Calculated properties

Formula & Symmetry & Method & Compression modulus [GPa] & experiment \\
\hline
β-V4As3 & - & r2SCAN & 107 & - \\
BiIn3S6 & No. 11 & r2SCAN+rVV10 & 39 & - \\
Sc3HfO & No. 123 & r2SCAN+rVV10 & 94 & - \\
Mg2GeO4 (magnesium orthogermanate) & No. 62 & r2SCAN & 123 & bulk modulus = 120 GPa (Brillouin spectroscopy) \\